fct iron platinum by r2SCANh => lattice constant a 2.736 Å, lattice constant c 3.726 Å [experiment: a = 2.719, c = 3.722 Å (CuAu type (L1_0), primitive tetragonal cell, c/a = 1.369)]
caesium nitrate-II by MS2 => lattice constant a 10.958 Å, lattice constant c 7.757 Å [experiment: a = 10.902, c = 7.74 Å (diffraction)]
gadolinium sesquioxide (Gd2O3) (space group Ia-3) by DFT (PBE) => lattice constant a 10.858 Å [experiment: a = 10.813 Å]
monoclinic dibarium titanate by HSE06 hybrid DFT => lattice constant a 6.162 Å, lattice constant b 7.677 Å, lattice constant c 11.869 Å, cell angle β 117.38 degrees